Calculated properties

PBE run on alpha-PbCl2 finished: V/N = 28 A^3/atom [measured: volume 25.91 Å³/atom (diffraction)]
r2SCAN run on Co2NiRh (I-4) finished: total magnetic moment per atom = 1.4 μB/atom
r2SCAN run on Li2Mn3B2O7 (Cc) finished: E_f = -2.2 eV/atom
DD-r2SCANH run on beta-NaLiSO4 (P31c) finished: calculated E_gap = 10.7 eV
HSE06 run on Cs2SnAs2 (Ibam) finished: V/N = 41 A^3/atom [measured: volume 39.40 Å³/atom (diffraction)]
r2SCAN run on RbLi2AsS4 (I-42m) finished: E_f = -1.0 eV/atom
rev-vdW-DF2 run on SbBO3 (R3c) finished: total magnetic moment per atom = 0.0 μB/atom
r2SCAN run on ScCrWO6 (P4_2nm) finished: V/N = 11 A^3/atom
r2SCAN run on KCdTl (Pnma) finished: V/N = 33 A^3/atom
PBE run on TaIrB2 (Pnma) finished: mass per unit volume = 14.93 g cm⁻³, E_compound − E_competing phases = 88 meV atom⁻¹, cohesive energy (E_coh) = 7.48 eV/atom, electronic density of states at the Fermi level N(E_F) = 0.45 per eV per atom
PBE run on TmRu3B2 (P6/mmm), compare: mixture (remark: 4f levels left out) finished: volume per atom (PBE) = 13.09 A^3/atom, PBE formation energy = -0.474 eV/atom [measured: volume 12.97 Å³/atom (diffraction)]
PBE run on Ag2Te (P6_3/mmc) finished: total magnetic moment per atom = 0.0 μB/atom